Computed values

trigonal ordered GaTe0.25Se0.75 (P3m1, no. 156); PBEsol+D3(BJ) (remark: doubtful: it includes the strain energy of another functional's geometry); E_f: -0.45 eV/atom
monoclinic TaNb2VO10 (Pm, no. 6), uniaxially strained by +0.75% along [100]; PBE+D3(BJ) (remark: doubtful); directional harmonic mean hole mass ⟨1/mh*⟩⁻¹: 2.147 mₑ
Cs6Ba3FeSb4 (P63/mmc); GGA-PBE; net magnetic moment μ: 0.15 μ_B/atom
Pb4C3Ge (P3m1); rev-vdW-DF2; average volume per atom: 21.9 Å3/atom
cubic NaSrIn3P4 (P-43m, no. 215), +3% biaxial strain in (001), no Poisson relaxation; PET-OMAD-S+D3(BJ) (machine-learned potential); strain energy per atom: 16.24 meV/atom; mean in-plane stress (negative in compression): 3.055 GPa
hexagonal NbMoTe4 (P-6m2, no. 187); rev-vdW-DF2; D(E) averaged from about 0.2 eV below to about 0.2 eV above EF: 0.578 states/eV per atom
anatase titanium dioxide, at a pressure of 4.5 GPa; MS2; calculated smallest direct gap: 2.864 eV [lab value: TiO2 (anatase, I41/amd) at ambient pressure: smallest direct gap = 3.5 eV]
monoclinic ordered GeS0.25Se0.25Te0.5 (C2/m, no. 12); LDA; E_f: -0.18 eV/atom
GeSb2Te4, sheet; GGA-PBE; calculated smallest direct gap: 0.580 eV
MgZnO2 (P3m1), +2% biaxial strain in the (11-20) plane; GGA-PBEsol; calculated bandgap: 1.56 eV [lab value: MgZnO2 (alloy, P63mc): band gap = 4.5 eV (film)]
rhombohedral ordered AlP0.5Sb0.5 (R3m, no. 160); HSE06@PBE; calculated bandgap: 0.97 eV
tetragonal Li2CrTe2 (P-4m2, no. 115); GGA-PBE; net magnetic moment μ: 0.80 μ_B/atom